Calculated properties

r²SCAN predicts that GdIr2Ga2 (I4/mmm) has a cell volume per atom of 17.9 Å^3/atom.

rVV10 predicts that RbTaSCl4 (C2) has a cell volume per atom of 27.4 Å^3/atom.

r2SCAN+rVV10 predicts that Ca<sub>2</sub>Ge<sub>4</sub>As<sub>3</sub>P (#6) has a cell volume per atom of 21.7 Å^3/atom.

BEEF-vdW gives NiCN<sub>2</sub> (#187) (at 16 gigapascals) a cell volume per atom of 9.0 Å^3/atom. When NiCN2 (P63/mmc) at ambient pressure is measured, the volume is 9.98 Å³/atom (293 K, diffraction).

PBEsol gives Cs<sub>3</sub>PS<sub>3</sub> (#160) (uniaxial [1-100] strain of +0.75%) a cell volume per atom of 32.8 Å^3/atom.

MS-PBEl predicts that cubic ZnS ((110) plane strained biaxially by -1%) has a cell volume per atom of 19.9 Å^3/atom. When unstrained ZnS (F-43m) is measured, the volume is 19.84 Å³/atom (diffraction).

PET-OMat-S (machine-learned potential) gives In<sub>5</sub>Al<sub>3</sub>P<sub>4</sub>Sb<sub>4</sub> (#160) a cell volume per atom of 28.9 Å^3/atom.

PET-OMAD-S (machine-learned potential) predicts that AgScTe2 (P-4m2) has a cell volume per atom of 32.7 Å^3/atom.

optB88-vdW+U predicts that KSrZr2O6 (P4/mmm) has a cell volume per atom of 14.6 Å^3/atom.

HSE06 gives Ti<sub>5</sub>Ir<sub>4</sub>Al (#123) a cell volume per atom of 14.9 Å^3/atom.

HSE06 gives Zn<sub>2</sub>In<sub>2</sub>O<sub>5</sub> (#160) a cell volume per atom of 12.9 Å^3/atom.

PBEsol predicts that GaAl2BN4 (I-4) (at 8 GPa) has a cell volume per atom of 9.1 Å^3/atom.

r²SCAN gives CuIr<sub>3</sub> (#65) a cell volume per atom of 13.7 Å^3/atom.

HSE06 predicts that Cu<sub>7</sub>AgP<sub>4</sub> (#215) has a cell volume per atom of 14.4 Å^3/atom.

rVV10 gives COS (#160) (at 4.5 gigapascals) a cell volume per atom of 15.9 Å^3/atom.

r²SCAN predicts that FeCo<sub>4</sub>Mn (#156) has a cell volume per atom of 11.5 Å^3/atom.

SevenNet-0 (machine-learned potential) predicts that ThNF (#166) ((0001) plane strained biaxially by +0.75%) has a cell volume per atom of 15.9 Å^3/atom.

AM05 predicts that fluorite CdF<sub>2</sub> (#225) has a cell volume per atom of 12.9 Å^3/atom. As measured, it has a volume of 13.03 Å³/atom (diffraction).

N12 gives Na2HgSe2 (I4/mmm) a cell volume per atom of 29.5 Å^3/atom.

MACE-MPA-0 (machine-learned potential) predicts that Pb<sub>3</sub>SnTe<sub>4</sub> (#166) has a cell volume per atom of 34.8 Å^3/atom.

PBEsol predicts that TaW<sub>2</sub>C<sub>2</sub> (#12) has a cell volume per atom of 11.8 Å^3/atom.

MACE-MPA-0 (machine-learned potential) gives PbBi<sub>2</sub>ZrO<sub>6</sub> (#146) a cell volume per atom of 16.7 Å^3/atom.

PET-MAD-S 1.6+D3(BJ) (machine-learned potential) gives Li<sub>7</sub>TaO<sub>6</sub> (#146) (uniaxial [0001] strain of +1.2%) a cell volume per atom of 9.0 Å^3/atom.

r²SCAN predicts that Al<sub>4</sub>N<sub>3</sub>P (#25) has a cell volume per atom of 12.4 Å^3/atom.

optB88-vdW predicts that ordered Ba<sub>0.8</sub>Ca<sub>0.2</sub>Te (#166) has a cell volume per atom of 41.2 Å^3/atom.

SevenNet-l3i5 (machine-learned potential) gives HgHfPd (P4/nmm) a cell volume per atom of 20.0 Å^3/atom.

PET-MAD-S 1.6 (machine-learned potential) gives Sr2AuSb (Fm-3m) a cell volume per atom of 30.5 Å^3/atom.

rVV10 gives Ti<sub>3</sub>S<sub>3</sub>Se<sub>2</sub>Te (#146) (at 1.5 gigapascals) a cell volume per atom of 21.3 Å^3/atom.

PET-OMAD-S (machine-learned potential) gives RbKCd<sub>2</sub>As<sub>2</sub> (#99) a cell volume per atom of 27.8 Å^3/atom.

HSE06+D3(BJ) gives Cu<sub>2</sub>SiO<sub>3</sub> (#36) ((100) plane strained biaxially by +1.6%) a cell volume per atom of 12.6 Å^3/atom.

MACE-MPA-0 (machine-learned potential) predicts that KNaAsH (P3m1) has a cell volume per atom of 25.2 Å^3/atom.

PBEsol predicts that AgInSe<sub>2</sub>O<sub>8</sub> (#12) has a cell volume per atom of 14.7 Å^3/atom.